Mn (P63/mmc) was studied in GGA-PBEsol, where its volume equals 10 Å³ per atom. In experiments on Mn (I-43m), the volume is 12.20 Å³/atom (diffraction).

Sn$_{3}$TiO$_{8}$ (Immm, No. 71) was studied in r²SCAN, where its volume equals 12 Å³ per atom.

Within HSE, NiAg (Pmma) (spins ferromagnetic) is found to have a computed band gap of 0.0 eV.

Within r2SCAN+rVV10, FeSc$_{4}$SeS$_{2}$ (P2/m, No. 10) is found to have a computed band gap of 0.0 eV.